DFT results

When unstrained NiO (NaCl type, rhombohedrally distorted, R-3m) is measured, the ordered moment is 1.8 μB (for Ni). When nickelous oxide (NiO) (No. 166) (uniaxially strained by -3% along [11̄00], zero transverse strain) is calculated with hybrid DFT (HSE06), the highest zone-centre vibration of the computed cell is 577.9 cm⁻¹, the largest spin moment on one atom is 1.690 μB, the energy relative to the unstrained cell is 9.569 meV/atom and the uniaxial stress, positive in tension is -11.48 GPa. We ran DFT (r2SCAN) on Cd2As3P (C2) and found that its highest zone-centre vibration of the computed cell is 363.6 cm⁻¹ and its energy of mixing from CdAs2 and CdP2 in the I4122 structure is 11.75 meV/atom. When Cd₂Sn₂As₂PSb (No. 5) is calculated with DFT (r2SCAN), the highest zone-centre vibration of the computed cell is 315.7 cm⁻¹ and the energy of mixing from Cd2Sn2As3Sb and Cd2Sn2P3Sb in the C2 structure is -2.757 meV/atom. We ran MACE-MPA-0 (machine-learned potential) on PdAl (No. 166) and found that its highest zone-centre vibration of the computed cell is 259.7 cm⁻¹. We ran PET-OMAD-S+D3(BJ) (machine-learned potential) on Ga4Te5Se (Cm) and found that its highest zone-centre vibration of the computed cell is 248.6 cm⁻¹. We ran SevenNet-0 (machine-learned potential) on SrMgAlNbO₆ (No. 216) and found that its highest zone-centre vibration of the computed cell is 887.0 cm⁻¹. We ran DFT (r2SCAN) on Rb2NaRhI4Br2 (C2/m) and found that its highest zone-centre vibration of the computed cell is 233.9 cm⁻¹ and its energy of mixing from Rb2NaRhBr6 and Rb2NaRhI6 in the P-3m1 structure is 0.182 meV/atom. When In₄AsPSb₂ (No. 82) is calculated with DFT (r2SCAN), the highest zone-centre vibration of the computed cell is 299.6 cm⁻¹ and the energy of mixing from In2AsSb and In2PSb in the I-42d structure is 0.746 meV/atom. We ran r2SCAN+D3(BJ) on GePSe (P-1) and found that its highest zone-centre vibration of the computed cell is 425.1 cm⁻¹. When MgZnO₂ (No. 8) is calculated with DFT (r2SCAN), the highest zone-centre vibration of the computed cell is 561.4 cm⁻¹. We ran DFT (r2SCAN) on Cu₂CoCrO₄ (No. 12) (+2.4% biaxial strain parallel to (001), zero out-of-plane strain) (remark: doubtful: the run may have ended in a false, metastable or unconverged electronic or spin state) and found that its highest zone-centre vibration of the computed cell is 716.2 cm⁻¹, its largest spin moment on one atom is 2.558 μB, its energy relative to the unstrained cell is 86.33 meV/atom and its mean in-plane stress, positive in tension is 0.154 GPa. When NiSe6IBr (P1) is calculated with r2SCAN+rVV10, the highest zone-centre vibration of the computed cell is 299.1 cm⁻¹ and the energy of mixing from NiSe6Br2 and NiSe6I2 in the P-1 structure is 2.610 meV/atom. When Zn₈Sn₃GeO₁₆ (No. 8) is calculated with DFT (PBEsol), the highest zone-centre vibration of the computed cell is 699.6 cm⁻¹ and the energy of mixing from Zn2GeO4 and Zn2SnO4 in the Imma structure is 0.961 meV/atom. When Cu2CdSnSSe3 (Cm) is calculated with DFT (r2SCAN), the highest zone-centre vibration of the computed cell is 309.4 cm⁻¹. We ran DFT (r2SCAN) on CdAl2Se3Te (P1) and found that its highest zone-centre vibration of the computed cell is 363.9 cm⁻¹. When AlRu (Pm-3m) is measured, the Poisson's ratio is 0.28 (polycrystal, experimental column of Table 8). When B2 AlRu (No. 221) is calculated with DFT (PBEsol), the highest zone-centre vibration of the computed cell is 344.9 cm⁻¹, the Poisson's ratio (Hill average) is 0.276, the longitudinal speed of sound in a polycrystal is 6.816 km/s, the transverse speed of sound in a polycrystal is 3.790 km/s and the elastic Debye temperature is 532.1 K. We ran DFT (r2SCAN) on Ba₂SH₂ (No. 139) and found that its highest zone-centre vibration of the computed cell is 924.6 cm⁻¹. When Zn₂SnGe₂O₈ (No. 12) is calculated with DFT (r2SCAN), the highest zone-centre vibration of the computed cell is 732.0 cm⁻¹. When Ca₂FeO₃ (No. 71) is calculated with hybrid DFT (HSE06) (remark: not the ground state), the highest zone-centre vibration of the computed cell is 518.7 cm⁻¹ and the largest spin moment on one atom is 3.625 μB. We ran MACE-MPA-0+D3(BJ) (machine-learned potential) on Ag₂HgSnS₂Te₂ (No. 42) and found that its highest zone-centre vibration of the computed cell is 282.6 cm⁻¹. We ran DFT (r2SCAN) on InGaTeS5 (P1) and found that its highest zone-centre vibration of the computed cell is 387.0 cm⁻¹. When InGaAs₂ (No. 65) is calculated with PET-OMAD-S (machine-learned potential), the highest zone-centre vibration of the computed cell is 255.0 cm⁻¹ and the energy of mixing from InAs and GaAs in the P42/mnm structure is 10.01 meV/atom. We ran PBEsol+D3 on KLi₂Bi (No. 59) and found that its highest zone-centre vibration of the computed cell is 387.5 cm⁻¹. When ZrTi₂GeO₈ (No. 47) is calculated with DFT (PBEsol), the highest zone-centre vibration of the computed cell is 841.0 cm⁻¹.